First-principles data

Within CHGNet 0.3.0 (machine-learned potential), S6SnTa3 (P6_3/mcm, #193) ((0001)-plane biaxial strain: -3%, cell clamped out of plane) is found to have a ΔE vs. the undeformed cell of 20.53 meV per atom and a direction-averaged in-plane stress σ_ip (positive for tension) of -5.479 GPa.

TiZn3 (Pm-3m, #221) (keeping the VZn3 lattice) was studied in SCAN, where its near-Fermi-level density of states (DOS, window half-width ≈ 0.2 eV) equals 0.661 states/eV per atom and its Fermi-surface average of v_F equals 4.037 10⁵ m/s.

FeLaO6SrTi (F-43m, #216) was studied in DFT-r2SCAN, where its calculated density equals 5.882 g/cm³, its average nearest-neighbor distance equals 2.109 Å, its a-axis lattice constant equals 7.837 Å and its average distance from the Sr site to its 12 nearest neighbors equals 2.771 Å.

Within PET-OMat-S (machine-learned potential), ordered Ge0.1875Si0.8125 (Pm, #6) is found to have an atomic volume of 21 Å³/atom.

Within DFT-PBE, GaHg4Ni5 (P4/m, #83) is found to have a calculated bandgap energy of 0.0 eV.

TaNbCo6 (P-6m2) was studied in DFT-PBEsol, where its a-axis lattice constant equals 5.109 Å, its c-axis length equals 4.105 Å, its calculated density equals 11.23 g/cm³, its average nearest-neighbor distance equals 2.457 Å, its shortest Nb nearest-neighbour distance equals 2.556 Å and its largest Nb–ligand distance in the first coordination shell equals 2.571 Å.

Within DFT-PBEsol, HfO5W (Pm, #6) (+1.5% (100) biaxial strain) (remark: doubtful: the gap is so narrow that the bands may be crossed or inverted) is found to have a calculated minimum vertical band gap of 0.263 eV.

Within DFT (LDA), a nanosheet of ordered MoS1.5Se0.5 (in-plane strain: +1%, biaxial) (remark: doubtful) is found to have an E_vac − E_VBM of 5.8 eV.

Within DFT (LDA), NaNbSe2 (P6_3/mmc, #194) (+2.4% (0001) biaxial strain) is found to have a reciprocal of the direction-averaged inverse hole effective mass of 0.702 m₀.

FeKSe2 (C2/c, #15) (+1.5% (001) biaxial strain) was studied in DFT (LDA), where its magnetic moment per atom equals 0.0 μB per atom.

hafnium(IV) selenide (Fm-3m, #225) was studied in DFT-r2SCAN, where its E_form equals -1.1 eV/atom.

ordered Sn0.5Si0.5O2 (P2, #3) (+1.5% axial strain in the [100] direction) was studied in DFT-PBEsol, where its ΔE vs. the undeformed cell equals 0.647 meV per atom and its longitudinal stress in uniaxial tension (+) or compression (−) equals 1.014 GPa.

ordered Ta0.25Nb0.75N (C2, #5) (C2 ordering, 44% unlike pairs) was studied in DFT-PBE (remark: doubtful: it includes the strain energy of another functional's geometry), where its E_form equals -1.2 eV/atom.

HfPtS2Se2 (Pm, #6) (-3% axial strain in the [010] direction) was studied in r²SCAN+rVV10, where its ΔE vs. the undeformed cell equals 9.233 meV per atom and its longitudinal stress in uniaxial tension (+) or compression (−) equals -4.472 GPa.

Within PBE+D3(BJ), 3R-MoSSe (R3m, #160) is found to have a calculated minimum vertical band gap of 1.650 eV.

Within DFT-PBE, ZrSiO4 (F-43m) is found to have a calculated bandgap energy of 4.9 eV. As measured, ZrSiO4 (I41/amd) has a band gap of 7.1 eV (estimate from synchrotron-excited luminescence spectra).

Within HSE06@PBE, ordered Ga0.5Al1.5O3 (R3, #146) ((0001)-plane biaxial strain: +2.4%, cell clamped out of plane) is found to have a calculated minimum vertical band gap of 5.640 eV. Experimentally, Ga0.5Al1.5O3 (alloy, R-3c) has a band gap of 7.88 eV (film, XPS energy-loss onset).

A nanosheet of ordered As2Se1.5S1.5 was studied in DFT-HSE06, where its calculated bandgap energy equals 2.9 eV.

BrFN2Ti2 (Pmm2, #25) was studied in DFT-r2SCAN (remark: doubtful), where its conduction-band effective mass equals 0.52 m₀.

NbN (Fm-3m) was studied in DFT (LDA), where its near-Fermi-level density of states (DOS, window half-width ≈ 0.2 eV) equals 0.501 states/eV per atom and its Fermi-surface average of v_F equals 8.191 10⁵ m/s.

Within DFT-r2SCAN, MgO4SnZn2 (P3m1, #156) is found to have a calculated bandgap energy of 0.4 eV.

CdHgS2 (R3m) (+1% uniaxial strain along [11-20], other dimensions held) was studied in WC (remark: without LO-TO splitting), where its highest phonon wavenumber at q = 0 (without LO–TO splitting) equals 306 cm^-1.

Within SevenNet-0 (machine-learned potential), HfN3NbTa (Amm2, #38) is found to have an atomic volume of 11 Å³/atom.

Within PBE+U, Ni2O5Rb6 (P4_2/mnm, #136) is found to have an a-axis lattice constant of 6.896 Å and a c-axis length of 12.40 Å.

C54 titanium disilicide (+1.5% (001) biaxial strain) was studied in DFT-PBE, where its a-axis lattice constant equals 4.885 Å, its b equals 8.401 Å, its c-axis length equals 8.537 Å, its calculated density equals 3.945 g/cm³, its average nearest-neighbor distance equals 2.549 Å and its shortest Si nearest-neighbour distance equals 2.542 Å. In experiments on TiSi2 (Fddd), a = 4.8, b = 8.27, c = 8.55 Å (quoted from Rosenkranz and Frommeyer, on the paper's own axes). In experiments on unstrained TiSi2 (Fddd), the density is 4.07 g/cm³.

CoIrAl5 (Cm) was studied in DFT-PBEsol, where its near-Fermi-level density of states (DOS, window half-width ≈ 0.2 eV) equals 0.430 states/eV per atom.

delta-tungsten mononitride (+1.5% axial strain in the [11-20] direction) was studied in DFT-PBE, where its frequency of the lowest Γ-point optical mode (negative values denote imaginary frequencies) equals 441.7 cm^-1.

Within DFT (LDA), Janus SSeSn (P3m1, #156) ((0001)-plane biaxial strain: +1.5%, cell clamped out of plane) is found to have a frequency of the lowest Γ-point optical mode (negative values denote imaginary frequencies) of 146.3 cm^-1.

lutetium orthoniobate (P-4m2, #115) (under 5 GPa pressure) was studied in GW (G0W0 from PBE) (remark: doubtful: the step to a band edge, which was taken from another method's bands, may not hold here), where its calculated minimum vertical band gap equals 1.475 eV.

Nb3HfO8 (Imm2) was studied in DFT-PBE, where its calculated bandgap energy equals 0.0 eV.

GeO6Si2 (C2, #5) ((100)-plane biaxial strain: +1.6%, cell clamped out of plane) was studied in PET-OMAD-S (machine-learned potential), where its ΔE vs. the undeformed cell equals 1.911 meV per atom and its direction-averaged in-plane stress σ_ip (positive for tension) equals 1.470 GPa.

Ga3N5Y2 (I4/mmm, #139) was studied in DFT-PBE, where its atomic volume equals 12 Å³/atom.